First-principles data

* ThOTe (space group P4/nmm): HSE06+D3 calculated VBM–CBM gap 0.54 eV; vs experiment: optical gap = 1.45 eV (at an unstated temperature, by optical absorption, on a single crystal)
* GaPr$_{3}$Te$_{2}$ (space group C2/m): DFT-HSE06 (remark: 4f levels left out) calculated VBM–CBM gap 0.00 eV
* Al$_{5}$CuS$_{8}$ (space group P$\bar{4}$2m): DD-RSH-CAM with spin-orbit coupling calculated VBM–CBM gap 3.57 eV
* Mn2Pd3 (space group I4/mmm): revTPSS calculated VBM–CBM gap 0.00 eV